(110) orthorhombic Rh$_{2}$Si surface in Pnma, No. 62, outer planes as cut: Rh/Si/Si/Rh at depths of 0.0/0.2/0.4/0.6 Å, axes: 5.5 × 3.9 × 7.4 Å
functional: RPBE//rev-vdW-DF2
remark: not checked against measurements
E$_{surf}$ (at mid-range chemical potentials): 1.8 J/m2

free-standing (110) slab of polar orthorhombic (Pca21) Hf$_{0.5}$Zr$_{0.5}$O$_{2}$ with 8 cation layers, polar axis c, Hf and Zr in alternate planes, with 3 HF taken up on each face per 37 Å² cell
functional: LDA on r2SCAN+rVV10 geometries
remark: not checked against measurements
E$_{surf}$ (mean of both faces, relative to the crystal and free HF at 0 K): -1.2 J/m2
E$_{form}$ from bulk monoclinic P21/c and free molecular HF at 0 K: -300.7 meV per cation
relative energy of the parent bulk polymorph, referenced to bulk monoclinic P21/c: 43.9 meV per cation
total-energy change on adsorption per HF added to the pristine slab (negative if stabilizing): -2.285 eV

(101) tetragonal diplatinum silicide surface in I4/mmm, No. 139, outer planes as cut: Pt/Pt/Si/Pt at depths of 0.0/1.7/2.5/3.3 Å, axes: 4.0 × 4.0 × 6.0 Å
functional: r2SCAN+rVV10//rev-vdW-DF2
remark: not checked against measurements
E$_{surf}$ (at mid-range chemical potentials): 3.0 J/m2

(100) cubic rhodium aluminide surface in Pm$\bar{3}$m, No. 221, outer planes as cut: Al/Rh/Al/Rh at depths of 0.0/1.5/3.0/4.5 Å
functional: optB88-vdW//rev-vdW-DF2
remark: not checked against measurements
E$_{surf}$ (at mid-range chemical potentials): 2.7 J/m2

freestanding (001)-oriented brookite (Pbca) TiO$_{2}$ film 3 cation layers thick, indexed on a 9.2 × 5.4 × 5.1 Å cell, bare
functional: one-shot HSE06 on r2SCAN+rVV10 orbitals and geometries
remark: not checked against measurements; it may have no barrier to the lower form; only metastable
E$_{surf}$ (mean of both faces): 1.2 J/m2

freestanding HfO$_{2}$ membrane with (100) faces and 4 cation layers, derived from the antipolar orthorhombic Pbca polymorph, indexed on a 10.0 × 5.2 × 5.0 Å cell, bare
functional: HSE06 on r2SCAN+rVV10 geometries
remark: not checked against measurements; it may have no barrier to the lower form; only metastable
E$_{surf}$ (mean of both faces): 1.9 J/m2
ΔE vs. bulk monoclinic (P21/c): 856.4 meV per cation
absolute difference in E$_{vac}$ between the top and bottom surfaces: 0.00 eV

Cu in Fm-3m, (221) surface, unreconstructed, vicinal to (111)
functional: LDA on rescaled PBEsol geometries
remark: not checked against measurements
E$_{surf}$: 2.0 J/m2
observed: Cu (Fm-3m): mean surface energy = 1.78 J/m²

unsupported 6-cation-layer ZrO$_{2}$ ($\bar{1}$11) slab cleaved from the monoclinic P21/c phase, 2×1 cell, bare
functional: LDA on r2SCAN+rVV10 geometries
remark: not checked against measurements
E$_{surf}$ (mean of both faces): 1.3 J/m2
ΔE vs. bulk monoclinic (P21/c): 298.6 meV per cation
absolute difference in E$_{vac}$ between the top and bottom surfaces: 0.00 eV

(111) orthorhombic scandium monosilicide surface in Cmcm, No. 63, outer planes as cut: Si/Si/Sc/Sc at depths of 0.0/1.7/1.9/2.5 Å, axes: 4.0 × 9.9 × 3.7 Å
functional: optB88-vdW//rev-vdW-DF2
remark: not checked against measurements
E$_{surf}$ (at mid-range chemical potentials): 2.2 J/m2

(20$\bar{2}$1) hexagonal dipalladium silicide surface in P$\bar{6}$2m, No. 189, outer planes as cut: Si/Pd/Pd/Pd at depths of 0.0/0.1/0.7/1.4 Å
functional: optB88-vdW//rev-vdW-DF2
remark: not checked against measurements; the surface reconstructs far from this termination
E$_{surf}$ (at mid-range chemical potentials): 1.6 J/m2

(102) tetragonal moly disilicide surface in I4/mmm, No. 139, outer planes as cut: Si/Si/Mo/Si at depths of 0.0/0.4/0.8/1.2 Å, axes: 3.2 × 3.2 × 7.9 Å
functional: r2SCAN+rVV10//rev-vdW-DF2
remark: not checked against measurements
E$_{surf}$ (at mid-range chemical potentials): 3.0 J/m2

(557) cubic platinum surface in Fm$\bar{3}$m, No. 225, unreconstructed, vicinal to (111)
functional: RPBE on rescaled PBEsol geometries
remark: not checked against measurements
E$_{surf}$: 1.4 J/m2
observed: Pt (Fm-3m): mean surface energy = 2.49 J/m² (by extrapolating the liquid's surface tension to 0 K)

a free-standing (111) film of 4 cation layers cut from cubic (fluorite, Fm-3m) CeO2, bare
functional: one-shot HSE06 on r2SCAN+rVV10 orbitals and geometries
remark: not checked against measurements
E$_{surf}$ (mean of both faces): 0.8 J/m2
energy relative to the bulk cubic (fluorite, Fm-3m) phase: 321.1 meV per cation

(001) tetragonal tungsten silicide surface in I4/mmm, No. 139, outer planes as cut: Si/W/Si/Si at depths of 0.0/1.3/2.6/3.9 Å, axes: 3.2 × 3.2 × 7.9 Å
functional: RPBE//rev-vdW-DF2
remark: not checked against measurements
E$_{surf}$: 2.4 J/m2

(112) tetragonal vanadium trialuminide surface in I4/mmm, No. 139, axes: 3.8 × 3.8 × 8.3 Å
functional: rev-vdW-DF2
remark: not checked against measurements
E$_{surf}$: 1.7 J/m2

(011) orthorhombic nickel monosilicide surface in Pnma, No. 62, outer planes as cut: Ni2/Ni2/Si2/Si2 at depths of 0.0/0.4/1.1/2.1 Å, axes: 5.2 × 3.4 × 5.6 Å
functional: r2SCAN+rVV10//rev-vdW-DF2
remark: not checked against measurements
E$_{surf}$ (at mid-range chemical potentials): 3.1 J/m2

free-standing (100) film of 3 cation layers cut from body-centred tetragonal (P42/mnm) GaN, indexed on a 5.5 × 5.5 × 3.2 Å cell, bare
functional: r2SCAN on r2SCAN+rVV10 geometries
remark: not checked against measurements
E$_{surf}$ (mean of both faces): 1.3 J/m2
energy referenced to the bulk hexagonal wurtzite (P63mc) crystal: 573.9 meV per cation
energy of the crystal that it was cut from relative to the bulk wurtzite (P63mc) phase: 112.8 meV per cation
absolute difference in E$_{vac}$ between the top and bottom surfaces: 0.00 eV

(10$\bar{1}$1) hexagonal WAl$_{5}$ surface in P6$_{3}$22, No. 182, outer planes as cut: Al/Al/Al/W at depths of 0.0/0.3/0.7/1.0 Å
functional: optB88-vdW//rev-vdW-DF2
remark: not checked against measurements; the surface reconstructs far from this termination
E$_{surf}$ (at mid-range chemical potentials): 1.6 J/m2

(310) monoclinic CuAl surface in C2/m, No. 12, outer planes as cut: Cu/Cu/Al/Cu at depths of 0.0/0.3/0.5/0.8 Å, axes: 12.1 × 4.1 × 6.9 Å
functional: RPBE//rev-vdW-DF2
remark: not checked against measurements
E$_{surf}$ (at mid-range chemical potentials): 1.4 J/m2

CoSi2, (375) surface, fluorite structure, unreconstructed, terrace ending in a whole Si-Co-Si layer, vicinal to (111), third lowest-energy edge termination in PBEsol at midway chemical potentials, whose least coordinated atom is Co with 4 neighbours, with 1 fewer Si atom per period than the crystal and its terraces would have
functional: DFT (PBEsol)
remark: not checked against measurements
E$_{surf}$ (chemical potentials midway between the pure elements' limits): 2.2 J/m2

(103) tetragonal zirconium trialuminide surface in I4/mmm, No. 139, outer planes as cut: Al/Zr/Al/Zr at depths of 0.0/0.4/0.8/1.3 Å, axes: 4.0 × 4.0 × 17.3 Å
functional: optB88-vdW//rev-vdW-DF2
remark: not checked against measurements
E$_{surf}$ (at mid-range chemical potentials): 2.1 J/m2

freestanding (11$\bar{2}$0)-oriented α-Ga$_{2}$O$_{3}$ (corundum structure, R$\bar{3}$c) film 6 cation layers thick, indexed on a 5.0 × 5.0 × 13.4 Å cell, bare
functional: r2SCAN+rVV10
remark: not checked against measurements
E$_{surf}$ (mean of both faces): 1.9 J/m2
energy relative to the bulk β (C2/m) phase: 382.4 meV per cation
energy of the crystal that it was cut from relative to the bulk β (C2/m) phase: -1.3 meV per cation
absolute difference in E$_{vac}$ between the top and bottom surfaces: 0.00 eV

(211) tetragonal titanium trialuminide surface in I4/mmm, No. 139, outer planes as cut: Ti/Al/Al/Al at depths of 0.0/0.4/0.8/1.3 Å, axes: 3.8 × 3.8 × 8.6 Å
functional: RPBE//rev-vdW-DF2
remark: not checked against measurements
E$_{surf}$ (at mid-range chemical potentials): 2.0 J/m2

a free-standing (10-10) film of 6 cation layers cut from wurtzite (P63mc) ZnO, 2×1 cell, with 1 × (3 O replaced by 2 N) on each face per 34 Å² cell
functional: r2SCAN on r2SCAN+rVV10 geometries
remark: not checked against measurements
E$_{surf}$ (mean of both faces, relative to the crystal and free NH3 and H2O at 0 K): 3.2 J/m2
energy relative to the bulk wurtzite (P63mc) phase and free NH3 and H2O at 0 K: 555.3 meV per cation
E$_{sub}$ per 2 N replacing 3 O (bare film reference, NH$_{3}$ source, H$_{2}$O by-product, negative if favorable): 4.320 eV
absolute difference in E$_{vac}$ between the top and bottom surfaces: 0.01 eV